- TiO in P-62m, +4.5% biaxial strain in the (0001) plane: HSE06 average volume per atom 10.7 Å³ per atom [measured: unstrained TiO (Fm-3m): volume 9.89 Å³/atom (diffraction)]
- Fr5HBr4 in I4/m: mBEEF E_form -1.66 eV per atom
- NbAl2 in Cmmm: PBEsol+DMFT largest local d moment surviving at long times in the paramagnet 0.103 μ_B, maximum equal-time d-shell moment 1.720 μ_B, quasiparticle mass enhancement 1.095
- NaY2AgSe4 in P2/m, -3% uniaxial strain along [010]: HSE06 calculated minimum direct band gap 2.592 eV, ΔE vs. the undeformed cell 6.035 meV per atom, uniaxial stress (tension positive) -2.605 GPa